Computed values

The (001) face of rutile VO2 (4.3 Å thin film) was studied in PBEsol (remark: doubtful: it includes the strain energy of another functional's geometry), where its γ_surf equals 1.6 J/m2. Within r2SCAN, the (100) face of Ni3Sn2 (Pnma) (3.5 Å thin film) is found to have an E_vac − E_F of 4.4 eV. Within r2SCAN, a thin film exposing the (110) face of Au5Ag (~8 Å slab cut parallel to {210} of the cubic parent structure, with Ni occupying the outermost Au sites) (remark: doubtful) is found to have an average DOS within approximately ±0.2 eV of the Fermi level of 0.509 states/eV per atom and a spin polarisation in the vicinity of the Fermi level of -40.09 %. PtPdSi2 (Pmc21) was studied in LDA, where its a-axis lattice constant equals 3.536 Å, its unit-cell parameter b equals 5.933 Å, its c equals 5.510 Å, its volumetric mass density equals 10.28 g/cc, its average nearest-neighbor distance equals 2.406 Å and its smallest interatomic separation equals 2.392 Å. Within PBE, the (100) face of Sr3Hg2 (P4/mbm) (4.6 Å thin film) is found to have an average DOS within approximately ±0.2 eV of the Fermi level of 0.760 states/eV per atom. Within PBE, YSc2N3 (C2/m) is found to have an average bond length from Y to its 6 closest atoms of 2.363 Å. The (010) surface of W3Ge2Si4 (C2/m) (9.2 Å film) was studied in PW91 (remark: doubtful: it includes the strain energy of another functional's geometry), where its γ_surf equals 2.0 J/m2. ordered MoS1.5Se0.5 (Cm) was studied in PBE+D3(BJ), where its theoretical largest spacing between adjacent energy levels near the Fermi level equals 0.738 eV and its theoretical E_gap (HOMO-LUMO) equals 0.738 eV. Experimentally, MoS1.5Se0.5 (alloy, P63/mmc) has an optical gap of 1.79 eV (1 layer, photoluminescence). The (11-20) face of ordered Cd0.5Zn0.5Te (R3m) (4.4 Å thin film) was studied in PET-MAD-S 1.6 (machine-learned potential), where its γ_surf equals 0.2 J/m2. The (100) face of Cs2PdI6 (I4/mmm) (8.9 Å thin film) was studied in r2SCAN, where its IP equals 6.1 eV. The (010) face of Cd3SSeTe (Cm) (8.8 Å thin film) was studied in LDA, where its IP equals 5.9 eV. tausonite (SrTiO3) was studied in PBE, where its volume per atom equals 12 A^3/atom. As measured, it has a volume of 11.91 Å³/atom (diffraction).